DFT results

Within r²SCAN, Al<sub>4</sub>FeMn [P4/mmm] is found to have a maximum on-site magnetic moment of 2.89 μ_B, a μ<sub>0M</sub> of 0.00 T, a magnitude of the spin polarisation P at the Fermi energy of 0.00 % and an E(lowest non-FM order) − E(FM) of -14 meV per magnetic atom. Within r²SCAN, gamma-N<sub>5</sub>P<sub>3</sub> is found to have a D<sub>calc</sub> of 3.61 g cm⁻³, an E<sub>hull</sub> (compound itself excluded from the hull) of 88 meV atom⁻¹ and an atomisation energy per atom of 4.60 eV/atom. In experiments on it, the density is 3.65 g/cm³ (γ). Within r²SCAN, LuNbO<sub>6</sub>Sr<sub>2</sub> double perovskite is found to have a volume of 13.8 Å^3/atom. Ca<sub>3</sub>Ga<sub>5</sub> [Cmcm] was studied in r²SCAN, where its G equals 40 GPa and its Young's modulus E equals 95.4 GPa. MgS<sub>4</sub>Sc<sub>2</sub> [Fd-3m] was studied in HSE, where its computed electronic band gap equals 2.61 eV. When it is measured, the band gap is 3.0 eV (powder, 300 K, optical). Cu<sub>4</sub>Ge<sub>4</sub>Zr<sub>3</sub> [Immm] was studied in GGA-PBEsol, where its G equals 76 GPa and its Young's modulus E equals 194 GPa. Within r²SCAN, ordered Mg<sub>0.25</sub>Zn<sub>0.75</sub>O [I4/mmm] is found to have an E<sub>form</sub> of -1.90 eV/atom. Ag<sub>6</sub>F<sub>12</sub>Si [R-3] was studied in r²SCAN (remark: the magnetic order is undecided), where its magnetization M equals 0.11 μB/atom. Within G₀W₀@r²SCAN, pyrochlore Lu<sub>2</sub>O<sub>7</sub>Sn<sub>2</sub> is found to have a computed E<sub>g</sub>,dir − E<sub>g</sub> (G0W0, no excitonic effects) of 0.00 eV. Within r²SCAN, GaSb<sub>3</sub>Ti<sub>5</sub> [P6<sub>3</sub>/mcm] is found to have a D<sub>calc</sub> of 6.98 g cm⁻³, an E<sub>hull</sub> (compound itself excluded from the hull) of -36 meV atom⁻¹, an atomisation energy per atom of 4.39 eV/atom and a DOS at the Fermi level of 0.53 per eV per atom. Within r²SCAN, AlCo<sub>4</sub>Fe [C2/m] is found to have an E<sub>form</sub> of -0.20 eV/atom. Within r²SCAN, güggenite (Cu<sub>2</sub>MgO<sub>3</sub>) is found to have a D<sub>calc</sub> of 5.57 g cm⁻³, an E<sub>hull</sub> (compound itself excluded from the hull) of 34 meV atom⁻¹ and an atomisation energy per atom of 4.47 eV/atom. Within r²SCAN, stannite Cu<sub>2</sub>SiTe<sub>4</sub>Zn [I-42m] is found to have a r2SCAN-calculated ε<sub>inf</sub> of 11.20. Within r²SCAN, O<sub>7</sub>Sn<sub>2</sub>Sr<sub>3</sub> [Cmcm] is found to have a D<sub>calc</sub> of 5.97 g cm⁻³, an E<sub>hull</sub> (compound itself excluded from the hull) of 1 meV atom⁻¹ and an atomisation energy per atom of 5.22 eV/atom. Zn2As2O7 [C2/c] was studied in HSE, where its computed electronic band gap equals 4.25 eV. Within PBEsol+DMFT at 600 K, paramagnetic, Ba2NbVO6 [I4/mmm] is found to have an instantaneous local moment (DFT+DMFT) of 2.151 μ_B, a local magnetic moment at long times in dynamical mean-field theory of 1.91 μ_B and an E<sub>g</sub> (DMFT, paramagnetic) of 0.9 eV. The (10-2) surface of δ′-SrSiO3 [P21/c] was studied in r²SCAN, where its specific surface energy equals 0.88 J m⁻². Within HSE, O<sub>3</sub>Sn<sub>2</sub> [R-3] is found to have a computed min. direct gap of 3.50 eV and a computed electronic band gap E<sub>g</sub> with SOC included of 3.20 eV. trigonal Cs1 O6 Pr1 Te2 [P3̄m1, #164] was studied in r²SCAN+rVV10, where its G equals 9.8 GPa and its Young's modulus E equals 26.7 GPa. MgMnNa<sub>2</sub>O<sub>4</sub> [P2/m] was studied in r²SCAN+U, where its magnetization M equals 0.00 μB/atom. BKLi<sub>2</sub>O<sub>3</sub> [Pnma] was studied in r²SCAN, where its E<sub>form</sub> equals -2.33 eV/atom. Ca<sub>2</sub>PtSi<sub>2</sub> [C2/m] (u: 0.5, j: 0.1, double counting: fixed, bands: r2scan, kelvin: 600) was studied in r²SCAN+DMFT at 600 K with U = 0.5 eV, J = 0.1 eV and a fixed double counting, paramagnetic, where its E<sub>g</sub> (DMFT, paramagnetic) equals 0.0 eV, its DMFT mass enhancement equals 1.00, its Sommerfeld coefficient γ per formula unit from DMFT equals 3.8 mJ/(mol K²), its largest screened local moment along one axis from paramagnetic DMFT equals 0.01 μ_B and its maximum DMFT instantaneous local moment √⟨m_z²⟩ equals 0.84 μ_B. Within GGA-PBEsol, BCaNi<sub>4</sub> [P6/mmm] is found to have a G of 69 GPa and a Young's modulus E of 181 GPa. Ge<sub>3</sub>C<sub>6</sub>O<sub>6</sub>N<sub>2</sub>H<sub>14</sub> [P2<sub>1</sub>2<sub>1</sub>2] was studied in HSE06+D3, where its magnetization M equals 0.00 μB/atom.